DFT results

According to r2SCAN+D3(BJ), B6N5P in P-6m2, #187 has a cell parameter a of 2.645 Å, a unit cell dimension c of 20.05 Å, a ρ of 2.268 g/cc and an average nearest-neighbour interatomic distance of 1.527 Å.
According to r²SCAN, HfSnTi2O8 in P2 has a formation energy per atom of -3.03 eV per atom.
According to SevenNet-0+D3(BJ) (machine-learned potential), SnTiN2Cl2 in Pmm2, #25 has a V/N of 18.0 Å^3/atom.
According to LDA, AuNiSn2 in P-31m, #162 (remark: doubtful) has a near-Fermi-level density of states (DOS, window half-width ≈ 0.4 eV) of 0.448 states/eV per atom.
At the r²SCAN level, barium calcium tantalate (Ba3CaTa2O9) in P6_3/mmc, #194 shows a ρ of 6.780 g/cc, an average nearest-neighbour interatomic distance of 2.167 Å, a cell parameter a of 6.006 Å, a unit cell dimension c of 15.02 Å and an average Ca-site bond length (6 nearest neighbors) of 2.277 Å.
At the GGA-PBEsol level, ruthenium (Ru) shows a V/N of 13.3 Å^3/atom. In the lab, it shows a volume of 13.55 Å³/atom (diffraction).
At the r2SCAN+rVV10 level, Nb2RuPt in P4/mmm, #123 shows a mean Fermi velocity ⟨vF⟩ of 4.548 10⁵ m/s.
At the r²SCAN level, indium fluoride (InF3) in R-3c, #167 (pressurized to 12 GPa) shows a calculated smallest direct gap of 5.208 eV. As measured, InF3 (R-3c) at ambient pressure has a band gap of 8.2 eV.
At the GGA-PBEsol level, MnWO4 in P2/c (+4.5% biaxial strain in the (100) plane, other dimensions held) shows a net magnetization of 0.83 μB/atom.
At the PBEsol+D3(BJ) level, HgZn3S2Se2 in Pmm2 shows an average electron effective mass of 0.10 m0.
At the GGA-PBEsol level, Mg2HfGeO6 in R3, #146 (remark: doubtful: it includes the strain energy of another functional's geometry) shows a formation energy per atom of -2.67 eV per atom.
At the SevenNet-0 (machine-learned potential) level, Hf3ZrO8 in P-4m2 (+2% biaxial strain in the (100) plane) shows a V/N of 11.7 Å^3/atom.